When φ-AgIn2 (space group I4/mcm) is calculated with LDA (remark: doubtful: it includes the strain energy of another functional's geometry), the formation energy from the elements is -0.04 eV atom⁻¹.

When TiV2MoN2 (space group Imm2) is calculated with PBEsol, the formation energy from the elements is -0.97 eV atom⁻¹.

We ran HSE06+D3 on Mo3WTe2S2Se4 (space group Pm) (2 + 2 superlattice) and found that its mass per unit volume is 7.361 g/cm³, its average nearest-neighbor distance ⟨d_NN⟩ is 2.498 Å, its cell length a is 5.670 Å, its unit-cell parameter b is 3.283 Å, its cell length c is 13.41 Å and its conventional unit cell angle β is 90.01 degrees.

We ran HSE06 on cubic antiperovskite Ca3GeO and found that its mass per unit volume is 3.292 g/cm³, its average nearest-neighbor distance ⟨d_NN⟩ is 2.557 Å, its cell length a is 4.723 Å and its mean bond length at the Ge site for 12-fold coordination is 3.340 Å. When it is measured, a = 4.728 Å (diffraction).

We ran LDA on body-centered cubic Ag and found that its average volume per atom is 16.3 Å³/atom. In the lab, Ag (Fm-3m) shows a volume of 16.87 Å³/atom (diffraction).

We ran SevenNet-l3i5 (machine-learned potential) on ScNi (space group Pm-3m) and found that its formation energy from the elements is -0.52 eV atom⁻¹. In experiments on it, the formation enthalpy is -89.3 kJ/mol (give or take 0.024, by direct synthesis calorimetry).

When an isolated sheet of PbAt2 (double layer, interlayer rotation 180°, At over a subsurface At site) is calculated with HSE12, the computed energy band gap is 2.71 eV.

When LaCoPt (space group Imma) is calculated with PBEsol, the mass per unit volume is 10.75 g/cm³, the average nearest-neighbor distance ⟨d_NN⟩ is 2.561 Å, the cell length a is 4.102 Å, the unit-cell parameter b is 8.118 Å, the cell length c is 7.294 Å and the mean bond length at the Pt site for 3-fold coordination is 2.534 Å.

When LaYPt4Ga4 (space group P4mm) ((1,1) superlattice) is calculated with WC, the density of states N(E) averaged over approximately E_F ± 0.4 eV is 0.580 states/eV per atom.

When SrZnPF (space group P4/nmm) is calculated with r²SCAN, the formation energy from the elements is -2.12 eV atom⁻¹.

When IrCo4Ni (space group C2) is calculated with r²SCAN, the total magnetic moment per atom is 1.46 μB per atom.

We ran SevenNet-0 (machine-learned potential) on WNi2 (space group Cmcm) and found that its formation energy from the elements is -0.14 eV atom⁻¹.

When Mg2Au4AlGa (space group P-6m2) (2 + 2 superlattice) is calculated with PET-OMAD-S (machine-learned potential), the average volume per atom is 17.7 Å³/atom.

We ran r²SCAN on ordered SrYAgSe0.5S0.5Te2 (space group Amm2) and found that its CBM effective mass is 0.52 mₑ.

We ran PBEsol on Ta2RhAuCo2Cd2 (space group P-4m2) ((1,1) superlattice) and found that its mass per unit volume is 13.73 g/cm³, its average nearest-neighbor distance ⟨d_NN⟩ is 2.695 Å, its cell length a is 4.094 Å, its cell length c is 7.249 Å, its mean bond length at the Rh site for 12-fold coordination is 2.758 Å and its mean bond length at the Au site for 12-fold coordination is 2.818 Å.

We ran PBEsol+DMFT on ordered IrCoSi0.5Ge0.5 (space group P4mm) ((1,1) superlattice) and found that its largest screened d-shell local moment in the paramagnetic phase is 0.407 Bohr magnetons, its largest unscreened (instantaneous) d-shell local moment is 1.451 Bohr magnetons and its m*/m_band is 1.423.